Simulation summary

Crystal  Symmetry  System  Theory  Result  experimental value
montroydite (HgO)  Pnma  -  optB88-vdW  computed band gap 1.07 eV  band gap 2.2 eV (at an unstated temperature)
Ta₂Nb₂VC₅  No. 160  +0.75% (0001) biaxial strain  r²SCAN  density of states within about 0.2 eV of the Fermi level 0.372 states/eV per atom; mean in-plane stress, positive in tension 4.288 GPa  -